DFT results

## Ca2OsO6 (P-3)
r2SCAN+D3(BJ) results
calculated lowest direct bandgap: 1.345 eV

## CdTlAs3O6 (R3)
HSE03 results
calculated lowest direct bandgap: 3.825 eV

## Zn<sub>2</sub>SeTe (#160)
evGW0@PBEsol results
calculated lowest direct bandgap: 1.564 eV
experiment: ZnSe0.5Te0.5 (alloy, F-43m): band gap 2.3 eV

## InGaPAs (#156), +0.8% (10-10) biaxial strain
r2SCANh results
calculated lowest direct bandgap: 0.838 eV

## ScZn<sub>2</sub>SbO<sub>6</sub> (#146), uniaxial [0001] strain of +3.6%, laterally clamped
DFT (LDA) results
calculated lowest direct bandgap: 2.228 eV

## wolframite-type InVO<sub>4</sub>, +1.5% biaxial strain parallel to (100), zero out-of-plane strain
HSE12s results
calculated lowest direct bandgap: 3.234 eV

## LiHfRhPb (F-43m)
DFT-HSE06 results
calculated lowest direct bandgap: 2.041 eV

## SiSn (#8)
HSEsol results
remark: doubtful
calculated lowest direct bandgap: 0.519 eV

## In<sub>2</sub>ScAlAs<sub>4</sub> (#160), at the lattice parameters of In<sub>2</sub>GaAlAs<sub>4</sub>
rev-vdW-DF2 results
calculated lowest direct bandgap: 0.981 eV

## Mg<sub>2</sub>BeSe<sub>3</sub> (#9)
HSEsol+SOC results
calculated lowest direct bandgap: 3.644 eV
hole effective mass m<sub>h</sub>* harmonically averaged over directions: 0.483 m₀

## MgTi2O5 (Pmmn)
DSH results
calculated lowest direct bandgap: 6.569 eV
experiment: MgTi2O5 (alloy, Cmcm): band gap 3.4 eV

## MgZn<sub>2</sub>S<sub>3</sub> (#119), under 2 GPa pressure
PBEsol+D3 results
calculated lowest direct bandgap: 2.594 eV

## Cd2Mg4S5Se (R3m)
DFT-PBEsol results
calculated lowest direct bandgap: 1.843 eV

## Ag2ZnSiO4 (I-4)
DFT-r2SCAN results
calculated lowest direct bandgap: 1.256 eV

## Mg3Nb2O8 (C2/m), -3% uniaxial strain along [001]
DFT-HSE06 results
calculated lowest direct bandgap: 6.187 eV
strain energy E<sub>s</sub>: 5.153 meV/atom
tension-positive uniaxial stress: -4.599 GPa

## HfOSe (P4/nmm), on the lattice of HfOS
DFT-PBEsol results
calculated lowest direct bandgap: 0.335 eV